First-principles data

Formula & Symmetry & Method & Remark & E_form [eV atom⁻¹] & lab value \\
\hline
Pt2Ag2Zn intermetallic & I4/mmm, No. 139 & DFT (r2SCAN) & - & -0.3 & - \\
tungsten nitride W2N & Pmmn, No. 59 & DFT (LDA) & - & -0.4 & W2N (face-centred cubic, Fm-3m): formation enthalpy -0.249 eV/atom \\
MgZrZn2 intermetallic & Fm-3m, No. 225 & DFT-PBEsol & - & -0.2 & - \\
strontium bismuth niobium oxide Sr2BiNbO6 & C2/m, No. 12 & r2SCAN+rVV10 & - & -2.7 & - \\
MoSi & Pm-3m & DFT-PBEsol & - & -0.2 & - \\
barium indium bismuth oxide Ba2InBiO6 & Fm-3m, No. 225 & PBEsol+D3(BJ) & doubtful: it includes the strain energy of another functional's geometry & -2.1 & - \\
Li5BiF8 & C2/m & DFT (r2SCAN) & - & -2.9 & - \\
tungsten titanium carbide W3TiC4 & Amm2, No. 38 & hybrid DFT (HSE06) & - & -0.2 & - \\
AgSiSb & R3m, No. 160 & r2SCAN+D4 & - & 0.3 & - \\
In3Al4P6As & R3m & SCAN & doubtful: it includes the strain energy of another functional's geometry & -0.5 & - \\
ZrTiN2 & R-3m & DFT (r2SCAN) & - & -1.9 & - \\
β-AgMgSb & P4/nmm, No. 129 & r2SCAN-L & doubtful: it includes the strain energy of another functional's geometry & -0.2 & - \\
Cd4PbSeTe4 & R3m, No. 160 & PBEsol+D3(BJ) & doubtful: it includes the strain energy of another functional's geometry & -0.2 & - \\
Fe2CoGe & P4/mmm & r2SCAN+rVV10 & - & -0.1 & - \\
YZn3 & Pm-3m & TM & - & -0.2 & YZn3 (Pnma): formation enthalpy -160 kJ/mol (give or take 0.02, extrapolated from higher temperatures, at 298 K, from the vapour pressure of zinc) \\
Zr3In intermetallic & P6_3/mmc, No. 194 & AM05 & - & -0.3 & - \\
Cd2Si2P3As & C2, No. 5 & DFT (r2SCAN) & - & -0.3 & - \\
Ge2STeSe2 & Cm, No. 8 & rVV10 & - & -0.1 & - \\
copper zirconium sulfide Cu2ZrS3 & C2/m, No. 12 & DFT (r2SCAN) & - & -1.1 & - \\
lithium indium gallium selenide Li2InGaSe4 & I-4, No. 82 & rev-vdW-DF2 & - & -0.9 & - \\
lanthanum ruthenium phosphide La2RuP & Amm2, No. 38 & hybrid DFT (HSE06) & - & -0.9 & - \\
GaAlNb5Ta3Ge2 & P1, No. 1 & r2SCAN+SOC & - & -0.4 & - \\
In2CdSiN4 & I-42m, No. 121 & DFT (r2SCAN) & - & -0.4 & - \\
GaZnNO & Pca2_1, No. 29 & hybrid DFT (HSE06) & - & -1.0 & - \\
Fe2NiPd intermetallic & Cmmm, No. 65 & hybrid DFT (HSE06) & - & -0.2 & - \\
NaZr2BiTe2 & R-3m & BEEF-vdW & - & -0.6 & - \\
hafnium zirconium gallium antimonide HfZr3Ga4Sb4 & I4mm, No. 107 & rSCAN & doubtful: it includes the strain energy of another functional's geometry & -0.5 & - \\
SrPd2Al3 & P6/mmm & DFT (r2SCAN) & - & -0.7 & - \\
Au2AsPS8 & C2 & DFT (r2SCAN) & - & -0.1 & - \\
calcium zinc copper germanide CaZnCuGe2 & I-4m2, No. 119 & hybrid DFT (HSE06) & doubtful: it includes the strain energy of another functional's geometry & -0.4 & - \\
iridium boride IrB2 & Pmmn, No. 59 & DFT-PBEsol & - & -0.1 & - \\
ScAl2 & P6/mmm & MACE-MPA-0 (machine-learned potential) & - & -0.5 & ScAl2 (Fd-3m): formation enthalpy -141.6 kJ/mol (reaction calorimetry) \\